Computed values

an optimally tuned hybrid with spin-orbit coupling run on zincblende gallium arsenide finished: theoretical bandgap = 1.23 eV; vs experimental value: band gap 1.42 eV (cubic, direct)
HSE06 run on ordered Ga0.25Al0.75N [No. 8] finished: formation enthalpy = -1.27 eV per atom
RPA, on RPBE's structures run on NaCa3Pd8 [No. 160], (0001) surface finished: E_ads(H) from the RPA = -0.61 eV, RPA adsorption energy of CO = -1.58 eV, ΔE_H* − ΔE_CO* at the RPA level = 0.97 eV
r2SCAN run on Ba2Ir3O8 [C2/m] finished: volume per atom = 15.1 Å³/atom
r2SCAN+rVV10 run on RbNdS2 [No. 166] (remark: 4f levels left out) finished: theoretical bandgap = 2.55 eV
r2SCAN run on MnFe2Sn3 [Cmmm], interstitial Li finished: E_bind (single Li interstitial) = 0.42 eV, insertion voltage V_ins (one Li atom added) = 0.42 V, lattice volume expansion due to a single lithium interstitial = 5.9 Å³, change in total magnetization of the cell upon insertion of one Li atom = 2.03 μ_B
r2SCAN+rVV10 run on NdGaSi [No. 109], (112) surface finished: surface energy σ = 1.18 J m-2
r2SCAN+rVV10 run on Ga3AsS3 [No. 8] finished: density = 4.08 g/cm3, E_hull (compound itself excluded from the hull) = 25 meV/atom, cohesive energy (E_coh) = 3.74 eV per atom
r2SCAN+rVV10 run on Sc5Ge2 [No. 15], (11-1) surface finished: surface energy σ = 1.51 J m-2
r2SCAN+rVV10 run on wurtzite cadmium sulfide [No. 186], (10-10) surface finished: χ (semilocal DFT) = 4.75 eV, semilocal ionisation potential IP = E_vac − E_V = 6.36 eV; vs experimental value: CdS (P63mc): ionisation energy 7.26 eV (photoemission); CdS (wurtzite, P63mc): electron affinity 4.73 eV
r2SCAN run on Tb4Co2C3 [No. 10] (remark: 4f moments left out) finished: maximum on-site magnetic moment = 1.34 μ_B, magnetisation μ_0M = 0.01 T, magnitude of the spin polarisation of the Fermi-level density of states = 6 %, min(E_non-FM) − E_FM = -39 meV per magnetic atom
LDA run on Re2N [No. 194] finished: formation enthalpy = -0.24 eV per atom; vs experimental value: Re2N (phase not stated): formation enthalpy 4.1 kJ/mol (298 K)
derived from HSE06, and from the study of self-trapping (r2SCAN, with the carrier's self-interaction removed), with any spin-orbit correction run on BaZnOSe [No. 186] finished: theoretical conduction band minimum relative to the small hole polaron level, with any spin-orbit correction to E_g = 2.46 eV
a search for surface states (r2SCAN+rVV10) run on InGaSe3 [No. 169] (remark: may differ on a face or cut of like energy) finished: theoretical in-gap extent of unoccupied surface states below the bulk CBM = 0.00 eV, theoretical extent of occupied surface states into the band gap = 0.17 eV, theoretical part of the energy gap E_g taken up by surface states = 0.17 eV
r2SCAN+rVV10 run on Cs3Mo15Te17 [No. 176] finished: shear modulus = 16 GPa, Young's modulus E = 41 GPa
LDA run on HfTa3C4 [Pm-3m], (100) surface finished: surface energy σ = 1.96 J m-2
optB86b-vdW run on rhombohedral Bi2Se3 [R-3m] finished: volume per atom = 29.0 Å³/atom; vs experimental value: volume 28.38 Å³/atom (diffraction)
r2SCAN+rVV10 run on CrSeCl [No. 59], (001) surface finished: ionization potential (IP) = 6.48 eV
HSE06 run on Ca2AlSnSi2O9F [No. 1] finished: theoretical smallest direct gap = 5.75 eV
r2SCAN run on Zr2TiN [No. 194], (10-16) surface finished: electron work function = 3.47 eV
r2SCAN run on CaGd4O7 [No. 2], O self-interstitial finished: lattice volume expansion due to a single oxygen interstitial = 0.7 Å³, change in total magnetization of the cell upon insertion of one O atom = -1.98 μ_B
r2SCAN+rVV10 run on La5AuTe4 [I4/m] finished: density = 7.04 g/cm3, E_hull (compound itself excluded from the hull) = 8 meV/atom, cohesive energy (E_coh) = 5.14 eV per atom, electronic density of states at the Fermi level N(E_F) = 0.41 per eV per atom
r2SCAN run on high quartz (silica) finished: volume per atom = 13.7 Å³/atom; vs experimental value: volume 13.23 Å³/atom (diffraction)
RPBE run on anti-NiAs-type rhodium monoboride, (10-12) surface finished: RPBE ΔE_ads(*O) = -0.60 eV, CO adsorption energy (RPBE) = -1.21 eV, energy of adsorption of O minus that of CO using the Hammer–Hansen–Nørskov revised PBE (RPBE) functional = 0.61 eV
r2SCAN0 run on Ca23ZnHf4O32 [Amm2] finished: volume per atom = 14.2 Å³/atom
r2SCAN run on MgTeO4 [Cmcm] finished: bulk modulus B_0 = 60 GPa
r2SCAN run on FeCo7 [No. 225], F interstitial defect finished: E_bind (single F interstitial) = -0.81 eV, lattice volume expansion due to a single fluorine interstitial = 13.2 Å³, change in total magnetization of the cell upon insertion of one F atom = 0.99 μ_B
HSE06 run on double perovskite Sr2CrTaO6 finished: theoretical bandgap = 3.79 eV
the study of a defect (r2SCAN, against HSE06's band edges) run on In3GaO6 [Ia-3], interstitial Cu finished: E_f(defect) at E_F = (E_V + E_C)/2 for the most favorable chemical potentials = 1.18 eV, ΔE_f of the interstitial (E_F at mid-gap, μ of the pure element) = 1.18 eV
r2SCAN run on MnCo2 [No. 164] finished: maximum on-site magnetic moment = 3.40 μ_B, magnetisation μ_0M = 2.37 T, magnitude of the spin polarisation of the Fermi-level density of states = 50 %, min(E_non-FM) − E_FM = 190 meV per magnetic atom
HSE06 run on Tb3GaS2 [No. 71] finished: formation enthalpy = -1.72 eV per atom
r2SCAN+rVV10 run on eta-AuSn4 [Ccce] finished: particle elongation (Gibbs–Wulff construction) = 1.01, flatness of the equilibrium crystal habit = 1.05, fractional area of the dominant set of symmetry-equivalent faces on the Wulff polyhedron = 25 %, average surface energy of the equilibrium crystal shape = 0.618 J m-2, formation energy E_f of 5 nm NPs = 0.109 eV per atom, sphericity (Wulff construction) = 0.97